Computed values

Task: estimate the HSE result for monoclinic Pt₅Mn₃ [P2/m, #10] (+0.5% biaxial strain in the (001) plane).
Answer: electronic DOS in a window of about ±0.4 eV centered on the Fermi energy 0.361 states/eV per atom and maximum local spin moment 4.313 μ_B

Task: estimate the r²SCAN result for In3Al3P2Sb3As [P1].
Answer: crystal density 4.631 g/cm³, average distance from each atom to its closest neighbor 2.543 Å, lattice parameter along the a axis 6.048 Å, cell length b 6.065 Å, unit-cell edge length c 9.547 Å and average nearest-neighbor distance at the 4-coordinate Al site 2.556 Å

Task: estimate the PBEsol+DMFT result for Cr4Al11 [P-1] (at 12 GPa) (remark: doubtful: the cells may differ in a second way, such as a distortion that only some of them made, so their differences needn't come from the stated change).
Answer: max. long-lived d moment (PM state) 0.432 μ_B and maximum instantaneous local moment of a d shell 1.991 μ_B

Task: estimate the PET-OMat-S+D3(BJ) (machine-learned potential) result for orthorhombic Ga₂O₃ [Pnma, #62] (+1.5% uniaxial strain along [100]).
Answer: strain energy 2.051 meV atom⁻¹ and σ (uniaxial, tension positive) 3.716 GPa

Task: estimate the r²SCAN result for monoclinic Co₃Mn₅B₈ [Cm, #8].
Answer: enthalpy of formation -0.36 eV per atom

Task: estimate the PET-OMAD-S (machine-learned potential) result for hexagonal ZnS [P6₃mc, #186] (+2.4% uniaxial strain along [11-20]).
Answer: V/N 19.4 Å³/atom
In the lab, unstrained ZnS (10-layer polytype, P63mc) shows a volume of 19.76 Å³/atom (diffraction).

Q: What does WC give for orthorhombic ZnPd [Pmmn, #59]?
A: The electronic DOS in a window of about ±0.2 eV centered on the Fermi energy is 0.323 states/eV per atom and the Fermi-surface average of vF is 8.413 10⁵ m/s.

Q: What does PET-MAD-S 1.6 (machine-learned potential) give for monoclinic ZnCdMg₂S₄ [Cm, #8]?
A: The enthalpy of formation is -1.29 eV per atom.

Q: What does HSE give for rhombohedral Al₅NAs₂P₂ [R3m, #160]?
A: The calculated Eg^dir is 0.670 eV and the harmonic mean of the directional hole effective masses is 0.326 m_0.

Q: What does GFN1-xTB (tight binding) give for orthorhombic Ga₅NP₄ [Imm2, #44]?
A: The Debye temperature (elastic) is 384.4 K.

Task: estimate the r²SCAN result for trigonal CuBaTeO₆ [P-31m, #162].
Answer: crystal density 5.097 g/cm³, average distance from each atom to its closest neighbor 2.010 Å, lattice parameter along the a axis 5.285 Å and unit-cell edge length c 11.44 Å

Task: estimate the r²SCAN result for orthorhombic Mn₃B₄ [Immm, #71].
Answer: net magnetic moment μ 0.94 μ_B/atom

Q: What does r²SCAN give for monoclinic Ru₇ScZr [Cm, #8]?
A: The electronic DOS in a window of about ±0.2 eV centered on the Fermi energy is 0.981 states/eV per atom.

Task: estimate the RPA@r²SCAN result for tetragonal In₃AuTi₄ [P4/mmm, #123].
Answer: enthalpy of formation -0.26 eV per atom

Q: What does GGA-PBEsol give for Cu2In3Sn2 [C2/m]?
A: The V/N is 21.2 Å³/atom.

Task: estimate the MACE-MPA-0 (machine-learned potential) result for tetragonal Al₂Ag₄La [I4/mmm, #139] (remark: without LO-TO splitting).
Answer: ω_max(Γ) 316 cm-1